- K3Nd2YSe6 [C2/m]: r2SCAN+rVV10 volume per atom 29.8 Å3/atom
- GeHf2SiV2 [P4mm]: DFT (r2SCAN) volume per atom 16.1 Å3/atom
- GaHSnSr [P3m1]: DFT (r2SCAN) volume per atom 22.1 Å3/atom; vs experimental value: volume = 22.59 Å³/atom (diffraction)
- Ga2LaPdZn [I-4m2]: DFT (r2SCAN) volume per atom 19.6 Å3/atom
- As3La8PSe4 [R-3m]: r2SCAN+rVV10 volume per atom 28.6 Å3/atom
- Y4Ir2Cu [R-3m]: DFT (r2SCAN) volume per atom 22.6 Å3/atom
- NiSb2Ti5 [I4/mcm]: DFT (r2SCAN) volume per atom 17.3 Å3/atom
- Cu2Hf3Zn4 [C2/m]: DFT (r2SCAN) volume per atom 16.0 Å3/atom
- Ca2Ir3O9 [Im-3]: DFT (r2SCAN) volume per atom 14.1 Å3/atom
- SrPaBr6 [C2/c]: r2SCAN+rVV10 volume per atom 38.2 Å3/atom
- LiNa3Pa2S6 [C2/m]: DFT (r2SCAN) volume per atom 23.1 Å3/atom
- F12InMn3Tl4 [Im-3m]: r2SCAN+U volume per atom 15.9 Å3/atom